Calculated properties

Within MACE-MPA-0 (machine-learned potential), GeSiO4 (space group #65) (+2.4% [001] uniaxial strain, lateral dimensions fixed) is found to have a lowest optical phonon at the zone centre (negative if imaginary) of 201.4 cm⁻¹. Within r²SCAN, CsCl-type silver bromide is found to have a volume of 22.7 Å³ per atom. As measured, AgBr (Fm-3m) has a volume of 24.07 Å³/atom (diffraction). Within LDA, wurtzite zinc sulphide (space group #186) is found to have an elastic constant C33 of 164.7 GPa, an elastic constant C44 of 30.55 GPa, a Poisson's ratio (Hill average) of 0.314, a longitudinal speed of sound in a polycrystal of 5.596 km/s, a transverse speed of sound in a polycrystal of 2.912 km/s and an elastic Debye temperature of 365.4 K. Experiment gives it a C33 of 140.8 GPa, a C44 of 28.6 GPa and a Poisson's ratio of 0.31 (single crystal). Experiment gives ZnS (phase not stated) a Debye temperature of 336 K (from elastic constants extrapolated to 0 K). Experiment gives ZnS (sphalerite, F-43m) a longitudinal speed of sound of 5.31 km/s and a transverse speed of sound of 2.56 km/s. A two-dimensional crystal of molybdenum ditelluride (uniaxially strained in-plane by +0.75%, normal to a shortest lattice vector) was studied in LDA, where its density of states within about 0.2 eV of the Fermi level equals 0.217 states/eV per atom, its energy relative to the unstrained cell equals 0.762 meV/atom and its uniaxial stress, positive in tension equals 0.651 N/m.